When CuWO3F2 (P21/m) is calculated with DFT-PBEsol, the highest spin magnetic moment among all atomic sites is 0.679 μ_B.
We ran DFT-r2SCAN on BaLa2RuO6 (R-3) and found that its highest spin magnetic moment among all atomic sites is 1.559 μ_B.
When melilite-type Ba2CuGe2O7 is calculated with r²SCAN+rVV10, the highest spin magnetic moment among all atomic sites is 0.695 μ_B.
We ran DFT-r2SCAN on K2NaUCl6 (Fm-3m) and found that its highest spin magnetic moment among all atomic sites is 2.906 μ_B.
We ran r²SCAN+rVV10 on dolomite-type CaCoC2O6 and found that its highest spin magnetic moment among all atomic sites is 2.678 μ_B.
We ran MS1 on the (10-10) facet of Rb2LiCrBr6 (P-3m1) (6.3 Å thick film) and found that its highest spin magnetic moment among all atomic sites is 2.959 μ_B.
When the (100) facet of HoAgTe2 (P-421m) (3.5 Å thick film) is calculated with DFT-r2SCAN, the highest spin magnetic moment among all atomic sites is 3.682 μ_B.
When the (110) facet of brannerite-type UTi2O6 (10.3 Å thick film) is calculated with DFT-r2SCAN, the highest spin magnetic moment among all atomic sites is 1.658 μ_B.
We ran PBEsol+U on MgMnBi2S4Br2 (C2/m) (remark: not the ground state) and found that its highest spin magnetic moment among all atomic sites is 4.560 μ_B.
When the (11-20) facet of RbMnVBr6 (P312) (10.0 Å thick film) is calculated with DFT-r2SCAN, the highest spin magnetic moment among all atomic sites is 4.630 μ_B.
When Ca2MnSe3 (Cmcm) is calculated with DFT-r2SCAN, the highest spin magnetic moment among all atomic sites is 4.289 μ_B.
When a neutral Cd vacancy (site 4 of 4) in Cd4Zn2S5Se (P3m1) (36-atom cell) is calculated with DFT (LDA), the highest spin magnetic moment among all atomic sites is 0.000 μ_B.
We ran WC on MgFe2O4 (P2/m) (remark: doubtful: a label or description may not fit the structure that was computed) and found that its highest spin magnetic moment among all atomic sites is 3.464 μ_B. Experiment gives MgFe2O4 (spinel, Fd-3m) an ordered moment of 2.48 μB (for Fe, Fe3+ on octahedral B site, 14 mol% Mg on A sites, neutron diffraction).
When MoBiF6 (R-3) is calculated with DFT-r2SCAN, the highest spin magnetic moment among all atomic sites is 1.990 μ_B.
When substitutional fluorine on the oxygen site (site 2 of 4) in SiO2 (Pmma) (substitution level 1/24) is calculated with r²SCAN+D4 (remark: doubtful: the cell's symmetry or starting geometry may have kept it from a lower structure), the highest spin magnetic moment among all atomic sites is 0.139 μ_B.
When the (100) facet of TiVO4 (Pmma) (7.6 Å thick film) is calculated with r²SCAN+D3(BJ)-ATM (remark: doubtful: the result may have an error that comes from the set-up or the analysis), the highest spin magnetic moment among all atomic sites is 1.231 μ_B.
When the (010) facet of MnCr2WO8 (Cmmm) (9.6 Å thick film) is calculated with DFT-HSE06 (remark: not the ground state), the highest spin magnetic moment among all atomic sites is 2.969 μ_B.
We ran vdW-DF-C09 on the (100) facet of Co3Al2B2 (Cmmm) (5.8 Å thick film) and found that its highest spin magnetic moment among all atomic sites is 1.073 μ_B.
When Cs2Mn3Te4 (Ibam) is calculated with r²SCAN+rVV10 (remark: not the ground state), the highest spin magnetic moment among all atomic sites is 4.588 μ_B.
When the (101) surface of BaGd2PdO5 (P4/mbm) (8.7 Å film) is calculated with DFT-PBEsol, the highest spin magnetic moment among all atomic sites is 6.842 μ_B.
When F substituting for O in AlNbO4 (F-43m) (1 in 16) is calculated with DFT-r2SCAN (remark: doubtful: differences from other cells or methods may come from unequal k-meshes, smearings or other settings), the highest spin magnetic moment among all atomic sites is 0.483 μ_B.
We ran DFT-PBEsol on ilmenite NiTiO3 (R-3) (remark: not the ground state) and found that its highest spin magnetic moment among all atomic sites is 1.506 μ_B. In the lab, it shows an ordered moment of 2.2 μB (trigonal, for Ni, 4.2 K).
When CsNiF3 (R3m) is calculated with r²SCAN+rVV10, the highest spin magnetic moment among all atomic sites is 1.738 μ_B. In experiments on CsNiF3 (P63/mmc), the ordered moment is 2.26 μB (for Ni, neutron diffraction).
We ran DFT-PBEsol on Sc8CoAu5Cu2 (I4/mmm) (remark: doubtful) and found that its highest spin magnetic moment among all atomic sites is 0.466 μ_B.
When the (001) facet of FeVO4-IV (7.1 Å thick film) is calculated with HISS (remark: not the ground state), the highest spin magnetic moment among all atomic sites is 4.156 μ_B.
We ran r²SCAN+rVV10 on Cu2CoGeS4 (I-42m) (remark: not the ground state) and found that its highest spin magnetic moment among all atomic sites is 2.308 μ_B.
When MnGa2O4 (C2/m) is calculated with r²SCAN+rVV10 (remark: not the ground state), the highest spin magnetic moment among all atomic sites is 4.370 μ_B. Measurements on MnGa2O4 (spinel, Fd-3m) find an ordered moment of 3.6 μB (for Mn, Mn2+ on tetrahedral A sites, neutron diffraction).
We ran DFT-HSE06 on the (010) surface of BaMo2F8 (Immm) (12.5 Å film) (remark: not the ground state) and found that its highest spin magnetic moment among all atomic sites is 1.939 μ_B.
When MgV2O4 (I41/amd) is calculated with r²SCAN+D3(BJ)-ATM, the highest spin magnetic moment among all atomic sites is 1.553 μ_B. As measured, it has an ordered moment of 0.7 μB (for V, neutron diffraction).
We ran DFT-r2SCAN on a neutral copper vacancy defect (site 1 of 2) in AgCu2BiF8 (I-4) (supercell size: 24 atoms) and found that its highest spin magnetic moment among all atomic sites is 0.769 μ_B.
When NdH2O2Cl (P21/m) is calculated with DFT-PBEsol, the highest spin magnetic moment among all atomic sites is 2.900 μ_B.
When the (0001) facet of NpCl3 (P63/m) (4.2 Å thick film) is calculated with DFT-r2SCAN, the highest spin magnetic moment among all atomic sites is 3.921 μ_B.